DFT results

- KAlS2 [R-3m]: HSE06 volume 20.4 Å³/atom
- Sc2ZnTiO6 [R-3, no. 148]: r2SCAN volume 11.2 Å³/atom
- HfZn [P4/mmm, no. 123]: HSE06 volume 18.0 Å³/atom
- caesium azide [R-3m, no. 166]: PBEsol+D3(BJ) volume 25.6 Å³/atom
- chalcopyrite-type CuPN2, uniaxial [001] strain of +2.4%: PBEsol volume 9.5 Å³/atom
- YScCu2O2S2 [P4mm, no. 99]: PBEsol volume 13.9 Å³/atom
- In2GaAlAs3P [Cm]: HSE06 volume 24.9 Å³/atom
- elemental silicon [Ia-3, no. 206], uniaxial [001] strain of +1.5%: MACE-MPA-0 (machine-learned potential) volume 18.6 Å³/atom [experiment: unstrained Si (Ia-3): volume = 18.26 Å³/atom (diffraction)]
- Cu2HgZrSe2Te2 [Fmm2, no. 42], (100) in-plane biaxial strain of +2%: Hartree-Fock volume 33.7 Å³/atom
- Sc2PbSb [R-3m]: OFR2 volume 25.3 Å³/atom
- orthorhombic zirconium(IV) molybdate, (001) in-plane biaxial strain of +0.8%: MACE-MPA-0 (machine-learned potential) volume 20.4 Å³/atom [experiment: unstrained ZrMo2O8 (Pmn21): volume = 17.87 Å³/atom (diffraction)]
- W2PtRu [Amm2, no. 38]: r2SCAN volume 15.0 Å³/atom